DFT results

DFT (PBEsol) gives Ni3Au5 in P4mm (remark: doubtful) an electronic DOS in a window of about ±0.2 eV centered on the Fermi energy of 0.829 states/eV per atom and a spin polarization near the Fermi level of -33.59 %.
DFT-LDA predicts that Ag2CuIn in P3m1 (at 5 GPa) has an electronic DOS in a window of about ±0.2 eV centered on the Fermi energy of 0.257 states/eV per atom.
DFT (PBE) predicts that Os2AgZn4Ga in R-3m (on the lattice of Os2MgZn4Ga) has an electronic DOS in a window of about ±0.2 eV centered on the Fermi energy of 0.370 states/eV per atom.
PBE+D3(BJ) gives B2 MgLa (-1% biaxial strain in the (001) plane) an electronic DOS in a window of about ±0.2 eV centered on the Fermi energy of 0.994 states/eV per atom, an average Fermi velocity of 3.813 10⁵ m/s, a strain energy of 0.863 meV/atom and an average of the two in-plane principal stresses (tension taken as positive) of -0.465 GPa.
DFT (PBEsol) gives CdSnS3 in R32 (+1.5% shear strain between [0001] and [11-20]) (remark: doubtful: the k-mesh, or the interpolation on it, may be too coarse) an electronic DOS in a window of about ±0.2 eV centered on the Fermi energy of 0.017 states/eV per atom.
DFT-LDA predicts that VPtTe4 in P2/m (-2% biaxial strain in the (001) plane) has an electronic DOS in a window of about ±0.2 eV centered on the Fermi energy of 0.610 states/eV per atom, a spin polarization near the Fermi level of 46.43 % and a largest on-site spin moment of 1.569 μ_B.
DFT (PBE) gives FeIr3 in Pm-3m (remark: not the ground state) an electronic DOS in a window of about ±0.2 eV centered on the Fermi energy of 1.226 states/eV per atom, an average Fermi velocity of 3.206 10⁵ m/s, a spin polarization near the Fermi level of 30.23 % and a largest on-site spin moment of 2.797 μ_B.
DFT-LDA predicts that Nb2CN in R-3m (+1.2% biaxial strain in the (0001) plane) has an electronic DOS in a window of about ±0.2 eV centered on the Fermi energy of 0.440 states/eV per atom, a strain energy of 4.734 meV/atom and an average of the two in-plane principal stresses (tension taken as positive) of 6.054 GPa.
DFT (PBE) predicts that Pt3Zn3GaSn in Amm2 has an electronic DOS in a window of about ±0.2 eV centered on the Fermi energy of 0.311 states/eV per atom.
DFT (PBE) predicts that ordered FeS0.5Se0.5 in P2_1/m (-2% uniaxial strain along [100]) (remark: doubtful) has an electronic DOS in a window of about ±0.2 eV centered on the Fermi energy of 0.415 states/eV per atom.
DFT (PBEsol) gives MgSiAs2 in R-3m an electronic DOS in a window of about ±0.2 eV centered on the Fermi energy of 0.410 states/eV per atom and an average Fermi velocity of 6.436 10⁵ m/s.
vdW-DF-cx predicts that TiCoIr in Imma has an electronic DOS in a window of about ±0.2 eV centered on the Fermi energy of 1.319 states/eV per atom.
DFT (PBE) gives Ba2RuSnO6 in Fm-3m an electronic DOS in a window of about ±0.2 eV centered on the Fermi energy of 0.486 states/eV per atom, a spin polarization near the Fermi level of -86.56 % and a largest on-site spin moment of 1.482 μ_B.
DFT (PBEsol) predicts that Sn2HfRuO6 in P4/mmm has an electronic DOS in a window of about ±0.2 eV centered on the Fermi energy of 0.386 states/eV per atom, a spin polarization near the Fermi level of 6.87 % and a largest on-site spin moment of 0.709 μ_B.
LDA (VWN) gives face-centered cubic Pd an electronic DOS in a window of about ±0.2 eV centered on the Fermi energy of 2.122 states/eV per atom and an average Fermi velocity of 2.986 10⁵ m/s.
DFT-LDA predicts that ZrPd4AuZn2 in R-3m (at 10 GPa) has an electronic DOS in a window of about ±0.2 eV centered on the Fermi energy of 0.545 states/eV per atom.
DFT (PBEsol) predicts that MoNi in P-6m2 has an electronic DOS in a window of about ±0.2 eV centered on the Fermi energy of 0.966 states/eV per atom, an average Fermi velocity of 4.429 10⁵ m/s, an intraband plasma frequency ω_p (isotropic average) of 6.952 eV, an in-plane Drude plasma frequency of 7.334 eV, a bare c-axis plasma frequency ω_p,c of 6.115 eV and a direction-averaged resistivity scaling figure of merit (ρ_0λ) of 5.594 10⁻¹⁶ Ω m².
r2SCAN meta-GGA predicts that WHfS2Se2 in P-6m2 (on the lattice of WMoS2Se2) has an electronic DOS in a window of about ±0.2 eV centered on the Fermi energy of 0.266 states/eV per atom.
DFT (PBE) gives CaMnFeP2 in I-4m2 (-2% biaxial strain in the (001) plane) an electronic DOS in a window of about ±0.2 eV centered on the Fermi energy of 0.894 states/eV per atom, a strain energy of 9.451 meV/atom and an average of the two in-plane principal stresses (tension taken as positive) of -4.950 GPa.
SCAN gives HfTaSi4 in F222 an electronic DOS in a window of about ±0.2 eV centered on the Fermi energy of 0.218 states/eV per atom.
r2SCAN meta-GGA gives YGa2 in P6/mmm an electronic DOS in a window of about ±0.2 eV centered on the Fermi energy of 0.357 states/eV per atom and an average Fermi velocity of 6.938 10⁵ m/s.
WC gives CoNi3 in R-3m (-1.5% uniaxial strain along [0001]) an electronic DOS in a window of about ±0.2 eV centered on the Fermi energy of 1.221 states/eV per atom, an average Fermi velocity of 2.940 10⁵ m/s, a spin polarization near the Fermi level of -73.04 % and a largest on-site spin moment of 1.664 μ_B. Experimentally, unstrained CoNi3 (alloy, Fm-3m) has an ordered moment of 1.9 μB (for Co, neutron diffuse scattering).
TPSS gives MnPtGa in P63/mmc (-0.8% biaxial strain in the (0001) plane) an electronic DOS in a window of about ±0.2 eV centered on the Fermi energy of 0.541 states/eV per atom, a spin polarization near the Fermi level of -31.35 % and a largest on-site spin moment of 3.266 μ_B.
PBEsol+D3(BJ) predicts that PbGeCS in P3m1 (remark: doubtful) has an electronic DOS in a window of about ±0.2 eV centered on the Fermi energy of 0.095 states/eV per atom.